Computed values

Cr<sub>2</sub>La<sub>2</sub>CSi<sub>2</sub> (I4/mmm, tetragonal), at 2 GPa; r²SCAN+rVV10; volume 17.7 Å³ per atom
Sc<sub>3</sub>Te<sub>2</sub>S<sub>2</sub> (C2/m, monoclinic); PBEsol; energy of formation -1.62 eV per atom
MnFe2MgN (P4/mmm), +2% biaxial strain in the (001) plane; SOGGA; net moment 0.86 μB per atom
ZrO2 (C2/m); LDA; theoretical smallest direct gap 4.541 eV [experimental value: ZrO2 (monoclinic, P21/c): smallest direct gap 5.3 eV (electron energy loss spectroscopy)]